Computed values

Formula & Space group & System & Functional & Remark & Result & experiment \\
\hline
A15 Ta3Au & - & +0.75% biaxial strain in the (001) plane & EAM (force field) & - & volume 19.1 Å³/atom & unstrained Ta3Au (Pm-3n): volume 17.78 Å³/atom (diffraction) \\
ZrTi3O8 & P2 & - & PBEsol+U & doubtful & mean electron mass 3.64 m_e & - \\
hexagonal HfC & P63/mmc & started as NiAs type & r2SCAN & - & bulk modulus 225 GPa & HfC (Fm-3m): bulk modulus 241 GPa (298 K) \\
orthorhombic LaScO3 & Pnma & - & PBEsol & - & volume 13.1 Å³/atom & volume 13.31 Å³/atom (diffraction) \\
rhombohedral ScInO3 & R-3 & - & LDA & - & volume 11.8 Å³/atom & - \\
monoclinic CuZr & Cm & +3% biaxial strain in the (010) plane & revPBE & - & density of states within about 0.2 eV of the Fermi level 1.024 states/eV per atom & - \\
trigonal HfV4S5Se5 & P3m1 & at 1 GPa & PBE+D3(BJ) & - & volume 18.1 Å³/atom & - \\
cubic Zr3VO8 & Pm-3m & at 2 GPa & PBEsol & - & density of states within about 0.4 eV of the Fermi level 0.212 states/eV per atom; spin polarisation near the Fermi level 99.78 %; largest spin moment on one atom 0.915 μB & - \\